First-principles data

We ran r2SCAN meta-GGA on trigonal LaLuO$_{3}$ [P3m1, trigonal] (-1% uniaxial strain along [0001]) and found that its calculated electronic band gap is 4.51 eV. Measurements on LaLuO3 (Pnma) find an optical gap of 5.6 eV (at an unstated temperature, on a single crystal).
When monoclinic In$_{3}$P$_{2}$As [Cm, monoclinic] (Cm order with 39% unlike pairs) is calculated with r2SCAN meta-GGA, the calculated electronic band gap is 0.73 eV.
When tetragonal CdGeP$_{2}$ [I-42d, tetragonal] (on the lattice of ZnGeP2) is calculated with DFT (PBE), the calculated electronic band gap is 1.38 eV. Experiment gives unstrained CdGeP2 (I-42d) a band gap of 1.8 eV.
We ran r2SCAN meta-GGA on NaCl-type InSb (-1% uniaxial strain along [111]) and found that its calculated electronic band gap is 0.00 eV. When unstrained InSb (ZnS type, F-43m) is measured, the band gap is 0.17 eV (298 K).